First-principles data

Crystal & Symmetry & System & Functional & Remark & Result & experiment \\
\hline
cubic BAs & F-43m & at 3 GPa & r2SCAN meta-GGA & - & calculated smallest direct gap 3.474 eV & BAs (zinc blende, F-43m) at ambient pressure: smallest direct gap = 4.12 eV (300 K, spectroscopic ellipsometry) \\
orthorhombic ruthenium ditelluride & - & - & PET-OMat-S (machine-learned potential) & - & average volume per atom 23.4 Å3/atom & volume = 22.66 Å³/atom (diffraction) \\
cubic potassium bismuthide & - & - & r2SCAN meta-GGA & doubtful & calculated bandgap energy 0.72 eV & - \\
CNNaO & R3m & at 8 GPa & r2SCAN meta-GGA & - & average volume per atom 11.5 Å3/atom & CNNaO (R3m) at ambient pressure: volume = 13.93 Å³/atom (diffraction) \\
ω-titanium & - & -1% biaxial strain in the (0001) plane & PET-OMat-S (machine-learned potential) & - & E(ε) − E(0) 3.005 meV atom⁻¹; mean in-plane stress σ$_{∥}$ (positive = tensile) -2.870 GPa & - \\
indium gallium nitride (InGa$_{2}$N$_{3}$) & I$\bar{4}$m2 & - & GGA-PBEsol & - & calculated bandgap energy 0.69 eV & - \\
GaAlN2 & P4/mmm & at 5 GPa & GGA-PBEsol & without LO-TO splitting & highest Γ-point phonon frequency 661 cm-1 & - \\
zinc blende mercuric telluride & - & - & PET-OMAD-S (machine-learned potential) & - & compression modulus 38 GPa & bulk modulus = 42.3 GPa (zincblende) \\
MgZn3S4 & I-42m & - & HSE06@PBE & - & calculated bandgap energy 3.62 eV & Zn0.75Mg0.25S (alloy, P63mc): band gap = 3.95 eV (film, 300 K, optical transmission) \\
cubic boron nitride & - & -1.5% uniaxial strain along [110] & GFN1-xTB (tight binding) & - & calculated smallest direct gap 9.658 eV & BN (hexagonal (h-BN), P63/mmc): smallest direct gap = 6.4 eV (film, 300 K, photocurrent spectroscopy) \\
CNTiV & P3m1 & - & GGA-PBEsol & - & density 5.724 g/cc; ⟨d$_{NN}$⟩ 2.064 angstrom; cell parameter a 2.890 angstrom; lattice constant c 5.008 angstrom; ⟨d$_{NN}$⟩ (V site, 6-fold coordination) 2.057 angstrom & - \\
CuAu-ordered AsGa$_{2}$P & P$\bar{4}$m2 & +0.75% biaxial strain in the (001) plane & GFN1-xTB (tight binding) & - & average volume per atom 23.3 Å3/atom & - \\